Within PET-OMAD-S (machine-learned potential), Pd6AlSb (Amm2) is found to have a cell volume per atom of 15.0 A^3/atom.
NbMoSe4 (R3m) (at p = 4 GPa) was studied in rev-vdW-DF2, where its cell volume per atom equals 19.6 A^3/atom.
Fe7Pb (I4/mmm) was studied in GGA-PBEsol, where its cell volume per atom equals 12.4 A^3/atom.
Within r²SCAN, YSi2 (P6/mmm) (uniaxially strained by +1% along [0001]) is found to have a cell volume per atom of 19.2 A^3/atom. Experiment gives unstrained YSi2 (P6/mmm) a volume of 17.71 Å³/atom (diffraction).
Within MS2, Hf3NbO8 (P-4m2) (-1.5% biaxial strain parallel to (001)) is found to have a cell volume per atom of 10.6 A^3/atom.
Within GGA-PBEsol, Ru5NiSi6 (C2/m) (uniaxially strained by +1% along [010]) is found to have a cell volume per atom of 12.2 A^3/atom.
CuZr2Sb3 (P-4m2) (+2% biaxial strain in the (001) plane) was studied in SevenNet-l3i5 (machine-learned potential), where its cell volume per atom equals 22.6 A^3/atom. When unstrained CuZr2Sb3 (P-4m2) is measured, the volume is 22.51 Å³/atom (diffraction).
Within PET-OMAD-S (machine-learned potential), rutile RuO2 (+1% biaxial strain parallel to (110)) is found to have a cell volume per atom of 10.4 A^3/atom. Experimentally, unstrained RuO2 (P42/mnm) has a volume of 10.45 Å³/atom (diffraction).
monoclinic CBr4 (at p = 4 GPa) was studied in rVV10, where its cell volume per atom equals 23.9 A^3/atom. In experiments on CBr4 (C2/c) at ambient pressure, the volume is 31.88 Å³/atom (diffraction).
Within r²SCAN, MgCd3Se3Te (P3m1) is found to have a cell volume per atom of 29.8 A^3/atom.
C2H7N3O2 (P-1) was studied in MACE-MPA-0+D3(BJ) (machine-learned potential), where its cell volume per atom equals 8.7 A^3/atom. When C2H7N3O2 (P-1) is measured, the volume is 7.98 Å³/atom (293 K, diffraction).
MgAg2ZrSe4 (I-4) (+2.4% biaxial strain parallel to (001)) was studied in r²SCAN, where its cell volume per atom equals 27.7 A^3/atom.
Within GGA-PBEsol, KBiCl6 (R-3m) is found to have a cell volume per atom of 33.0 A^3/atom.
Within r²SCAN, CuAgC4N6 (Amm2) (+1% biaxial strain parallel to (001)) is found to have a cell volume per atom of 14.0 A^3/atom.
Zr6TiV3Ag2 (Cmmm) was studied in SevenNet-l3i5 (machine-learned potential), where its cell volume per atom equals 19.2 A^3/atom.
Within SevenNet-l3i5 (machine-learned potential), BiNbO4 (C2/c) (+1.5% biaxial strain parallel to (010)) is found to have a cell volume per atom of 14.0 A^3/atom. Measurements on unstrained BiNbO4 (P-1) find a volume of 13.55 Å³/atom (diffraction).
Within GGA-PBEsol, Ti3VSi2N2 (P-3m1) is found to have a cell volume per atom of 11.7 A^3/atom.
Sn4S3Se (Amm2) was studied in rev-vdW-DF2, where its cell volume per atom equals 24.8 A^3/atom.
Rb3NbSe3Te (Cm) (Cm-type order, 53% pairs of dissimilar atoms) was studied in PET-OMAD-S+D3(BJ) (machine-learned potential), where its cell volume per atom equals 33.0 A^3/atom.
Rb3KCa2Pb2 (Pm) (+0.5% biaxial strain parallel to (100)) was studied in MS0, where its cell volume per atom equals 53.5 A^3/atom.
V2Ta3W2C7 (R3m) was studied in SevenNet-l3i5 (machine-learned potential), where its cell volume per atom equals 10.4 A^3/atom.
Within LDA, SnTe (I4/mmm) is found to have a cell volume per atom of 30.8 A^3/atom. Experiment gives SnTe (Fm-3m) a volume of 31.45 Å³/atom (diffraction).
Within MACE-MPA-0 (machine-learned potential), GaAl3P3Sb (R3m) is found to have a cell volume per atom of 22.7 A^3/atom.
Within PET-OMat-S (machine-learned potential), GaNbO4 (C2/m) (uniaxially strained by -0.75% along [100]) is found to have a cell volume per atom of 13.0 A^3/atom. Measurements on unstrained GaNbO4 (C2) find a volume of 12.59 Å³/atom (diffraction).